Within revM06, CuAlBr$_{4}$ (cuprous aluminum tetrabromide) (space group C2) is found to have a calculated band gap of 6.08 eV. Experiment gives CuAlBr4 (P-42c) an optical gap of 4.39 eV (powder, diffuse reflectance onset).